First-principles data

crystal & symmetry & system & method & volume [Å³/atom] & observed \\
\hline
TaVN2 & P3m1 & -2% biaxial strain in the (0001) plane & GGA-PBE & 11.7 & - \\
tetragonal TaHfN2 & P4/mmm, #123 & - & GGA-PBE & 11.0 & - \\
rhombohedral InGaO3 & R-3, #148 & - & PET-OMat-S (machine-learned potential) & 11.6 & InGaO3 (P63/mmc): volume 11.42 Å³/atom (diffraction) \\
tetragonal AuCl & P4_2/ncm, #138 & - & rev-vdW-DF2 & 24.9 & - \\
orthorhombic GeSi3C4 & Pmm2, #25 & P = 2 GPa & LDA & 10.8 & - \\
trigonal ZrMoN2 & P-3m1, #164 & [1-100] axis strained uniaxially by -1% & LDA & 10.7 & - \\
orthorhombic TaNb5P6 & Imm2, #44 & under biaxial strain of -2.4% in the (010) plane & GGA-PBE & 15.5 & - \\
orthorhombic PdAuGe2 & Pmn2_1, #31 & - & GGA-PBEsol & 17.3 & - \\